Calculated properties

compound	symmetry	case	theory	remark	result	measured
ReMoNb2Te8	P3m1, no. 156	-	HSE	-	density of states N(E) averaged over approximately EF ± 0.4 eV 0.240 states/eV per atom; spin polarization near the Fermi level -3.96 %; maximum local spin moment 0.732 μ_B	-
Pt2NbSSe5	P3m1, no. 156	at 1 GPa	DFT-LDA	-	density of states N(E) averaged over approximately EF ± 0.2 eV 0.328 states/eV per atom	-
γ-Ge3N4	Fd-3m, no. 227	-2.4% biaxial strain in the (110) plane, other dimensions held	GGA-PBEsol	-	mh* (harmonic average over directions) 0.885 mₑ; median of the optical transition energies 8.112 eV; energy relative to the unstrained structure 23.30 meV per atom; direction-averaged in-plane stress σip (positive for tension) -16.12 GPa	-
AlFe	Pnma, no. 62	-	WC	doubtful: it includes the strain energy of another functional's geometry	E_f -0.26 eV/atom	AlFe (Pm-3m): formation enthalpy -50 kJ/mol, or -0.26 eV/atom (thermochemical measurement)
D019 Co3Mo	-	+1% biaxial strain in the (0001) plane	mBEEF	-	calculated E_gap 0.00 eV	-
MgHg4S5	P3m1	P3m1 order with 20% unlike pairs	r2SCAN-L	doubtful: the gap is so narrow that the bands may be crossed or inverted	calculated E_gap 0.11 eV	-
B2 AuTi	-	at 7.5 GPa	HSEsol	doubtful	net spin moment 0.67 μ_B/atom	-
Sn4PdRhBa2	Amm2, no. 38	at 1.5 GPa	r²SCAN	-	length of lattice vector a 7.702 Å; b lattice parameter 4.390 Å; c 12.59 Å; crystal density 7.480 g/cm3; average nearest-neighbor distance 2.905 Å; shortest Sn–X distance (X in the first shell) 2.731 Å	-